At the PBEsol+SOC level, A15 SnMo3 shows a DOS within ~0.4 eV of E_F of 0.592 states/eV per atom. According to AM05, Cu2InAlS2Te2 (P1) has a directional harmonic mean hole mass ⟨1/m_h*⟩⁻¹ of 0.330 m0. According to HSE06, wolframite-type NbGaO4 has a cell volume per atom of 10.6 A^3/atom. Experiment gives NbGaO4 (C2) a volume of 12.59 Å³/atom (diffraction). At the r²SCAN level, chalcopyrite GaCuTe2 (I-42d, #122) shows a ΔE_f of -0.35 eV atom⁻¹. When it is measured, the formation enthalpy is -168.2 kJ/mol, or -0.4358 eV/atom. At the rev-vdW-DF2 level, a sheet of ZrSeHI (two layers, turned 180°, Se over H) (remark: doubtful) shows an electron affinity χ of 2.90 eV. According to PBEsol, Ca2AgO3 (C2/m) has a ΔE_f of -2.09 eV atom⁻¹. According to r²SCAN, orthorhombic Al4RuOs (Pmc2_1, #26) (1 + 1 superlattice) has a ΔE_f of -0.59 eV atom⁻¹. According to PET-OMat-S (machine-learned potential), orthorhombic IrCoTa (Pmmm, #47) (1 + 1 superlattice) has a K_0 of 254 GPa. At the MS2 level, orthorhombic Cu2HgSbSe2S2 (Fmm2, #42) (1 + 1 superlattice) (remark: doubtful: it includes the strain energy of another functional's geometry) shows a ΔE_f of -0.09 eV atom⁻¹. According to PBEsol+SOC, orthorhombic GaNiPdPt (Pmmm, #47) has a DOS within ~0.4 eV of E_F of 0.915 states/eV per atom, a largest on-site spin moment of 0.281 μB and a largest orbital moment magnitude on any atom of 0.020 μB. According to r²SCAN, ScGaGeTe (P2/m) (1 + 1 superlattice) has an average distance from Sc to its 6 nearest neighbors of 2.865 Å and an average distance from Ga to its 6 nearest neighbors of 2.899 Å. According to LDA, Zr6CN (P312) has a calculated energy band gap of 0.00 eV. According to PET-OMat-S+D3(BJ) (machine-learned potential), Ca2MoSeO8 (I-4) (1 + 1 superlattice) has a cell volume per atom of 12.8 A^3/atom. At the r²SCAN level, MoWB2O8 (P-4) (2 + 2 superlattice) shows a DOS within ~0.4 eV of E_F of 0.283 states/eV per atom, a spin polarisation in the vicinity of the Fermi level of 18.43 % and a largest on-site spin moment of 0.775 μB. According to N12-SX, hexagonal ordered NbIrSi0.5Ge0.5 (P-6m2, #187) has a DOS within ~0.4 eV of E_F of 0.189 states/eV per atom. According to SevenNet-l3i5 (machine-learned potential), ZrTiSi2O8 (I-4m2) (1 + 1 superlattice) has a cell volume per atom of 10.7 A^3/atom.